Calculated properties

We ran r²SCAN+rVV10 on Sr$_2$Ga$_2$GeO$_7$ (P$\bar{4}$2$_1$m, tetragonal) and found that its mean atomic volume is 14.3 Å3/atom.
When Pd$_6$Cu$_7$ (P6$_3$/mmc, hexagonal) is calculated with DFT (r2SCAN), the mean atomic volume is 13.1 Å3/atom.
We ran DFT (r2SCAN) on CaB2O6 (Immm) and found that its mean atomic volume is 12.3 Å3/atom.
When Ni$_7$Ge$_4$ (Cmcm, orthorhombic) is calculated with DFT (r2SCAN), the mean atomic volume is 11.9 Å3/atom.
When Sr$_5$Bi$_3$ (P6$_3$/mcm, hexagonal) is calculated with r²SCAN+rVV10, the mean atomic volume is 37.9 Å3/atom.
In the lab, Li4Ge5O12 (P-1) shows a volume of 9.88 Å³/atom (diffraction). We ran r²SCAN+rVV10 on Li4Ge5O12 (P-1) and found that its mean atomic volume is 9.7 Å3/atom.
We ran r²SCAN+rVV10 on InAsTe$_3$ (R3m, rhombohedral) and found that its mean atomic volume is 32.7 Å3/atom.
When Ni$_3$InN (Pm$\bar{3}$m, cubic) is calculated with DFT (PBEsol), the mean atomic volume is 11.1 Å3/atom.